Simulation summary

Crystal  Space group  System  expt.  Method  Remark  Result
ZrPtS4  P2/m  -  -  rev-vdW-DF2  -  hole effective mass (harmonic mean over directions) 0.553 m_e
Ti2CoCu  P4/mmm  -  -  PBE  -  magnetization M 0.11 μB/atom
GeSiAs2O  Cc  -  -  SevenNet-l3i5 (machine-learned potential)  -  lowest ω_opt(Γ) (< 0 if imaginary) 52.83 cm^-1
diarsenic trisulfide (As2S3)  -  free-standing 2D crystal  -  PBEsol  -  unit cell dimension a 4.120 Å; unit-cell parameter b 11.39 Å; mean nearest-neighbour distance 2.269 Å; thickness excluding van der Waals radii 2.683 Å; smallest first-neighbour distance of sulfur 2.259 Å; longest S bond length in the first coordination shell 2.310 Å
Cd4Te3Se  P-43m  -3% biaxial strain in the (111) plane  -  PBE+D3(BJ)  -  total energy per atom referenced to zero strain 12.91 meV/atom; mean in-plane stress (negative in compression) -2.090 GPa
ordered CdS0.5Se0.5  P3m1  P3m1 configuration, 50% heteroatomic pairs  -  MACE-MPA-0 (machine-learned potential)  -  cell volume per atom 28.2 Å³/atom
Ge2SSe  P4/mmm  -  -  PBEsol  -  compression modulus 65 GPa
CsGaSeTe  Fmmm  -  -  mBJ  -  effective mass of electrons 0.57 m_e
rock-salt rubidium chloride  -  biaxially strained by +3% in the (001) plane  unstrained RbCl (NaCl type, Fm-3m): band gap = 8.2 eV  revPBE  -  calculated smallest valence-to-conduction band gap at the same k-point 5.175 eV
Au7GeSi  P3m1  -  -  PBE  -  enthalpy of formation 0.09 eV per atom
tin monotelluride (SnTe)  P6_3/mmc  -  SnTe (NaCl structure (B1), Fm-3m): formation enthalpy = -61.2 kJ/mol (298 K)  r2SCAN  doubtful: it includes the strain energy of another functional's geometry  enthalpy of formation -0.10 eV per atom
ordered InGa0.5Al0.5O3  Cm  -  -  LDA  -  lowest ω_opt(Γ) (< 0 if imaginary) 84.71 cm^-1
vacancy-ordered double perovskite Cs2TeCl6  Fm-3m  -1% biaxial strain in the (001) plane  unstrained Cs2TeCl6 (Fm-3m): optical gap = 2.51 eV (powder, optical absorption edge)  GLLB-SC  -  calculated Eg 4.14 eV
zinc metatitanate (ZnTiO3)  C2/m  -  -  MACE-MPA-0 (machine-learned potential)  -  Hill-averaged shear modulus GH 40.97 GPa; Young's modulus E in the Hill approximation 109.4 GPa; Poisson's ratio (Voigt–Reuss–Hill average) 0.335; aggregate compressional wave velocity VP 6.090 km/s; S-wave velocity of the polycrystalline material 3.034 km/s; Debye temperature ΘD from the average sound velocity 442.3 K
Li2Cd2NP  R3m  same cell size and shape as Li2Mg2NP  -  PBEsol  -  mean density of states in a window of roughly ±0.2 eV centred on EF 0.047 states/eV per atom
HfMoCN  P3m1  -  -  MACE-MPA-0 (machine-learned potential)  -  enthalpy of formation -0.60 eV per atom